Computed values

r2SCAN predicts that Cu3Se2 (space group R32) has a cell volume per atom of 17 Å³ per atom. In the lab, Cu3Se2 (P-421m) shows a volume of 17.54 Å³/atom (diffraction).
r2SCAN gives YMgPt2Ge2 (space group P-3m1) a cell volume per atom of 18 Å³ per atom.
r2SCAN predicts that NaCu6InO8 (space group Pm-3) has a cell volume per atom of 10 Å³ per atom.
r2SCAN+U gives LiUGeO5 (space group C2/c) a cell volume per atom of 14 Å³ per atom.
r2SCAN+rVV10 predicts that Ca2GeTe3 (space group Immm) has a cell volume per atom of 30 Å³ per atom.
r2SCAN+U predicts that Mn2ThO6 (space group C2/m) has a cell volume per atom of 12 Å³ per atom.
r2SCAN+rVV10 gives BaYAl (space group Cmcm) a cell volume per atom of 38 Å³ per atom.
r2SCAN gives BaZnSbF7 (space group P21/c) a cell volume per atom of 15 Å³ per atom.
r2SCAN+rVV10 predicts that CrGeTe4 (space group Imma) has a cell volume per atom of 28 Å³ per atom.
r2SCAN+rVV10 predicts that C12H13NO (space group P21) has a cell volume per atom of 9 Å³ per atom.
r2SCAN gives monoclinic CsH2PO4 (space group P21/m) a cell volume per atom of 15 Å³ per atom. Measurements on CsH2PO4 (P21/m) find a volume of 14.67 Å³/atom (diffraction).
r2SCAN predicts that K3CaHAs2O8 (space group C2/m) has a cell volume per atom of 15 Å³ per atom.
r2SCAN gives Na2AgIrF8 (space group P2/m) a cell volume per atom of 14 Å³ per atom.
r2SCAN predicts that Sc4CuGa (space group Cm) has a cell volume per atom of 21 Å³ per atom.
r2SCAN gives Pb2(CO3)Br2 (space group P4/mbm) a cell volume per atom of 20 Å³ per atom. In the lab, it shows a volume of 19.67 Å³/atom (diffraction).
r2SCAN gives Ag7Au2Al2 (space group C2/m) a cell volume per atom of 17 Å³ per atom.
r2SCAN+rVV10 gives Cs2KUS4 (space group P2/m) a cell volume per atom of 32 Å³ per atom.
r2SCAN gives HfTi2AuC (space group P4/mmm) a cell volume per atom of 15 Å³ per atom.
r2SCAN gives YSc5Al6 (space group Immm) a cell volume per atom of 20 Å³ per atom.
r2SCAN gives RbPrHP3O10 (space group P-1) a cell volume per atom of 14 Å³ per atom.
r2SCAN predicts that Na3PaHf2Se6 (space group C2/m) has a cell volume per atom of 23 Å³ per atom.
r2SCAN gives Rb3CuO3 (space group P-1) a cell volume per atom of 19 Å³ per atom.
r2SCAN+rVV10 predicts that PrPdI (space group P-3m1) has a cell volume per atom of 32 Å³ per atom.
r2SCAN gives Ta3Nb2Mo2 (space group R-3m) a cell volume per atom of 17 Å³ per atom.
r2SCAN gives K5AtO6 (space group C2/m) a cell volume per atom of 18 Å³ per atom.
r2SCAN+U+rVV10 predicts that (NH4)2CrF6 (space group P-3m1) has a cell volume per atom of 8 Å³ per atom.
r2SCAN gives VFe4Ge (space group C2/m) a cell volume per atom of 12 Å³ per atom.
r2SCAN predicts that Cu2(SO4)3 (space group R-3) has a cell volume per atom of 12 Å³ per atom.
r2SCAN predicts that Y2WO3(SeO3)3 (space group P-1) has a cell volume per atom of 13 Å³ per atom.
r2SCAN gives Ag8SnSe6 (space group Pmn21) a cell volume per atom of 23 Å³ per atom. Experimentally, it has a volume of 22.80 Å³/atom (diffraction).
r2SCAN+rVV10 gives BaCu2BiSb (space group P4/nmm) a cell volume per atom of 24 Å³ per atom.
r2SCAN gives SrMg2Pd (space group Cmcm) a cell volume per atom of 25 Å³ per atom.